1. orthorhombic FeGe2O6Rb2 (space group No. 20): r²SCAN magnetic moment per atom 0.36 μ_B/atom
2. trigonal CNbW (space group No. 156): PET-OMat-S (machine-learned potential) (remark: without LO-TO splitting) ω_max(Γ) 643 cm-1
3. Sn2GeSe6 (space group P-31m): PBE+D3(BJ) lowest zone-center optical phonon frequency (negative if imaginary) 48.94 cm-1
4. BiSb3Se3Te3, 2D sheet, uniaxially strained in-plane by +2%, normal to a shortest lattice vector: GGA-PBEsol (remark: doubtful) ionization energy 5.52 eV
5. trigonal Ge5PbSn2 (space group No. 156): GGA-PBEsol mean atomic volume 27.8 Å³/atom
6. BiSb3Te6 (space group Pm), -3% uniaxial strain along [010]: PET-OMat-S+D3(BJ) (machine-learned potential) mean atomic volume 32.1 Å³/atom
7. Zn4S3Te (space group P3m1): MACE-MPA-0 (machine-learned potential) ΔH_f -0.68 eV per atom
8. thallium(I) iodide, 2D sheet, +1.5% equibiaxial in-plane strain: r²SCAN electron affinity χ 2.35 eV
9. rhombohedral GeO6SnZn2 (space group No. 146), at 4 GPa: PW91 calculated bandgap 1.80 eV
10. monoclinic Ir4Mo2NbSi4Ta (space group No. 6): GGA-PBE magnetic moment per atom 0.09 μ_B/atom
11. monoclinic silver telluride, under biaxial strain of +1.6% in the (010) plane, other dimensions fixed: GGA-PBE strain energy 4.622 meV/atom, half-trace of the in-plane stress tensor (compression negative) 1.911 GPa
12. zircon-type LuVO4 (space group I41/amd), +1.5% uniaxial strain along [001]: r²SCAN m_e* 1.18 mₑ
13. cubic Cu3Pt (space group No. 225): r²SCAN mean atomic volume 12.6 Å³/atom
14. GeSiC (space group Imm2), +1% biaxial strain in the (001) plane: GGA-PBEsol unit cell dimension a 3.402 Å, lattice constant b 3.454 Å, unit-cell parameter c 14.60 Å, volumetric mass density 4.363 g cm⁻³, mean nearest-neighbor separation 2.050 Å, shortest center-to-vertex distance in the C coordination polyhedron 1.976 Å
15. CuZnInSb2 (space group Pmmm), at 1.5 GPa: PET-OMat-S (machine-learned potential) mean atomic volume 23.0 Å³/atom
16. rutile ruthenium(IV) oxide, +2.4% isotropic strain within the (001) plane: LDA DOS near E_F (about ±0.2 eV) 0.708 states/eV per atom
17. YSc2AlN4 (space group I4/mmm), -2.4% uniaxial strain along [001]: vdW-DF calculated bandgap 0.45 eV
18. monoclinic Al2GaIn5N8 (space group No. 8), -1.2% isotropic strain within the (001) plane: HSE06@PBE calculated bandgap 1.58 eV
19. monoclinic HfNi4Si4Sr (space group No. 12): GGA-PBEsol shortest center-to-vertex distance in the Hf coordination polyhedron 2.926 Å, longest Hf–X distance (X = first-shell neighbor) 3.097 Å
20. tetragonal BaHf2O6Pb (space group No. 123), +0.75% isotropic strain within the (110) plane: GGA-PBEsol (remark: doubtful) m_e* 0.83 mₑ
21. TaNb3C4 (space group Pm), on the lattice of TaNb3N4: AM05 calculated bandgap 0.00 eV
22. monoclinic MoPtSe4 (space group No. 12): r²SCAN+rVV10 mean atomic volume 21.4 Å³/atom
23. Y3Al2 (space group P42/mnm), +2.4% uniaxial strain along [001], other dimensions held: GGA-PBE DOS near E_F (about ±0.4 eV) 1.196 states/eV per atom, strain energy 3.768 meV/atom, σ_uniaxial (tensile > 0) 1.926 GPa
24. NaMoO3 (space group R-3c), started as R-3c: GGA-PBE (remark: doubtful: it includes the strain energy of another functional's geometry) ΔH_f -2.02 eV per atom
25. beta-Y2Si2O7 (space group C2/m), +3% uniaxial strain along [001]: r²SCAN longest O–X distance (X = first-shell neighbor) 1.639 Å, average strain perpendicular to the loading direction -0.987 %
26. orthorhombic copper indium oxide (space group No. 33): r²SCAN+rVV10 calculated bandgap 0.65 eV
27. 1T-tin diselenide (space group No. 164), ε_[11-20] = +1%, uniaxial: HSE06@PBE calculated direct band gap 1.366 eV [observed: unstrained SnSe2 (CdI2 type, P-3m1): smallest direct gap = 1.97 eV (single crystal, 77 K, allowed direct transitions, optical absorption edge)]
28. tetragonal Al5As4P (space group No. 82), under biaxial strain of -4.5% in the (001) plane, other dimensions fixed: HSE06@PBE calculated direct band gap 2.184 eV
29. hexagonal AlAs2B (space group No. 187): PBE+D3(BJ) mean atomic volume 17.8 Å³/atom
30. In2VPO8 (space group Amm2), +2.4% biaxial strain in the (001) plane: PET-OMAD-S (machine-learned potential) mean atomic volume 13.2 Å³/atom
31. GeSi2N4 (space group Pm), +3% biaxial strain in the (001) plane, other dimensions held: GFN1-xTB (tight binding) m_e* 0.77 mₑ
32. Ag3PS4 (space group Pmn21): GGA-PBEsol mean atomic volume 20.6 Å³/atom [observed: volume = 21.32 Å³/atom (diffraction)]